| Formula | Space group | Case | Theory | Result | measured |
|---|---|---|---|---|---|
| ScNi4Cd | F-43m | - | r²SCAN | temperature coefficient of resistance (TCR) at 300 K 0.37 % per K; electrical resistivity at 77 K 1.6 μΩ-cm; resistivity of a 8 nm nanowire along the most favorable of the three axes at 300 K 30 μΩ-cm; current-weighted average electron MFP ⟨ℓ⟩ at 300 K 11 nm; Drude relaxation time at 300 K 28 fs; electronic part of the thermal conductivity at 300 K derived from the electrical resistivity via the W–F law 62 W m⁻¹ K⁻¹ | - |
| BClN2Sr2 | #62 | temp. 300 K | r²SCAN | phonon thermal conductivity 2.2 W m⁻¹ K⁻¹; phonon thermal conductivity of the isotopically pure crystal 2.2 W m⁻¹ K⁻¹; κL at 100 nm grain size 1.8 W m⁻¹ K⁻¹; lattice component of thermal diffusivity 1.4 mm²/s; CV 1.64 MJ/(m³ K); heat-capacity-weighted phonon–phonon linewidth in per cent of frequency 2.3 | - |
| ordered Rb0.5Li0.5Br | #63 | - | r2SCAN+rVV10 | cell volume per atom 30.6 Å^3/atom | volume 31.56 Å³/atom (diffraction) |
| Ni7O21Sr9 | #167 | - | r2SCAN+U and HSE06 | static k value 16.3 | - |